Simulation summary

rVV10 predicts that trigonal Sn3TiS3Se5 (P3m1) (uniaxially strained by +0.8% along [1-100]) has a lowest optical phonon at the zone centre (negative if imaginary) of 15.35 cm⁻¹.
GGA-PBEsol gives tetragonal Co4Mn3Ge (I4/mmm) ((100)-plane biaxial strain: +1.6%) (remark: without LO-TO splitting) a highest zone-center phonon of 300 cm⁻¹.
r²SCAN gives trigonal HfLiCsF6 (P312) a lowest optical phonon at the zone centre (negative if imaginary) of 45.95 cm⁻¹, a mean electronic relative permittivity of 1.972, a long-wavelength refractive index (mean over directions) of 1.404 and a birefringence (extraordinary less ordinary index) of 0.000.
MACE-MPA-0 (machine-learned potential) predicts that MnFe2Co3 (P4/mmm) (-1.2% biaxial strain in the (110) plane) (remark: without LO-TO splitting) has a highest zone-center phonon of 263 cm⁻¹.
TPSS gives cubic IrRuMoMg (F-43m) a density of states within about 0.2 eV of the Fermi level of 1.261 states/eV per atom and a mean Fermi velocity of 2.071 10⁵ m/s.
HSE predicts that rhombohedral Lu4Ba3O9 (R3) (under biaxial strain of +2.4% in the (10-10) plane, other dimensions fixed) has a calculated band gap of 4.8 eV. As measured, unstrained Lu4Ba3O9 (R3) has a band gap of 5.64 eV (powder, diffuse reflectance).
HSE gives orthorhombic V2BaO6 (C222) a volume of 16 Å³ per atom.
HSE gives trigonal ZnCd2Se2Te (P3m1) a calculated band gap of 1.5 eV.
BEEF-vdW gives BaCu3O4 (Cmmm) a calculated band gap of 0.0 eV.
r²SCAN predicts that monoclinic Bi2CdTe2Se2 (C2) (in the CdIn2Te2Se2 lattice) has a lowest optical phonon at the zone centre (negative if imaginary) of -29.80 cm⁻¹.
vdW-DF-cx gives orthorhombic Nb3C (Cmcm) (in the V3C lattice) a density of states within about 0.2 eV of the Fermi level of 0.453 states/eV per atom.
vdW-DF-cx gives orthorhombic Pd2Au3Ni3 (C222) (remark: doubtful: it includes the strain energy of another functional's geometry) a formation energy of 0.1 eV per atom.
SevenNet-l3i5+D3(BJ) (machine-learned potential) predicts that TaOBr2I (C2/m) has a volume of 27 Å³ per atom.
HSE gives tetragonal V2BiInO8 (I-4m2) a calculated band gap of 3.4 eV.
GGA-PBEsol predicts that Zr2TiC3 (Immm) has a volume of 12 Å³ per atom.
GGA-PBEsol predicts that CoCuAl2 (Imm2) has a lowest optical phonon at the zone centre (negative if imaginary) of 166.6 cm⁻¹.